First-principles data

Task: estimate the r2SCAN result for LaFeSe3 (Pnma) (spins ferromagnetic).
Answer: heat of formation -1.29 eV/atom

Task: estimate the PBEsol result for PbSc4Te3 (No. 221).
Answer: heat of formation -1.00 eV/atom

Task: estimate the MS0 result for Ba2N6IBr (No. 6) (remark: doubtful: it includes the strain energy of another functional's geometry).
Answer: heat of formation -0.78 eV/atom

Q: What does r2SCAN give for La2V2Si3 (C2/m)?
A: The heat of formation is -0.34 eV/atom.

Task: estimate the MACE-MPA-0 (machine-learned potential) result for Sn4LiKBr10 (No. 97).
Answer: heat of formation -1.11 eV/atom

Q: What does r2SCAN give for IrCo3Nb2 (No. 166)?
A: The heat of formation is -0.14 eV/atom.

Task: estimate the AM05 result for Rb2SiH5F (I4mm).
Answer: heat of formation -0.76 eV/atom

Q: What does PBEsol give for TaTi7N4 (P3m1)?
A: The heat of formation is -1.37 eV/atom.

Task: estimate the PET-OMat-S (machine-learned potential) result for GaAlNiY (No. 36).
Answer: heat of formation -0.65 eV/atom

Task: estimate the RPA@r²SCAN result for lithium hexafluoroplumbate(IV) (No. 146) (remark: doubtful: it includes the strain energy of another functional's geometry).
Answer: heat of formation -2.47 eV/atom

Task: estimate the MACE-MPA-0 (machine-learned potential) result for NiPt4Ag5 (No. 47).
Answer: heat of formation 0.10 eV/atom

Task: estimate the rMS-RPBEl result for zinc tin trioxide (No. 155).
Answer: heat of formation -1.34 eV/atom

Q: What does rVV10 give for C4H8N2S2 (No. 15)?
A: The heat of formation is -0.02 eV/atom.

Q: What does r2SCAN give for Ni3PdPtMn5 (No. 38)?
A: The heat of formation is -0.38 eV/atom.

Task: estimate the r2SCAN result for Al2CaAs2 (No. 166).
Answer: heat of formation -0.83 eV/atom

Measurements on InPd (Pm-3m) find a formation enthalpy of -122.8 kJ/mol (powder, 320 K, liquid-tin solution calorimetry).
Task: estimate the MS2 result for InPd (No. 12) (remark: doubtful: it includes the strain energy of another functional's geometry).
Answer: heat of formation -0.55 eV/atom

Task: estimate the PBEsol result for Co4Ir2V3Ta (No. 26).
Answer: heat of formation -0.30 eV/atom

Q: What does revTPSS give for Ta2Co3Al3 (P4mm) (remark: doubtful: it includes the strain energy of another functional's geometry)?
A: The heat of formation is -0.24 eV/atom.

Task: estimate the PBEsol result for FeCo15Ni4 (P4/mmm).
Answer: heat of formation 0.01 eV/atom

Q: What does PBEsol give for trilithium niobate (No. 12)?
A: The heat of formation is -2.47 eV/atom.

Q: What does r2SCAN give for In4GeS3 (I4/mmm)?
A: The heat of formation is -0.44 eV/atom.

Q: What does SevenNet-l3i5 (machine-learned potential) give for EuOBr (R-3m)?
A: The heat of formation is -2.37 eV/atom.

Q: What does PBEsol give for VHgC4N4S4 (No. 82)?
A: The heat of formation is 0.12 eV/atom.

Q: What does BEEF-vdW give for TaNi (Pnma)?
A: The heat of formation is -0.16 eV/atom.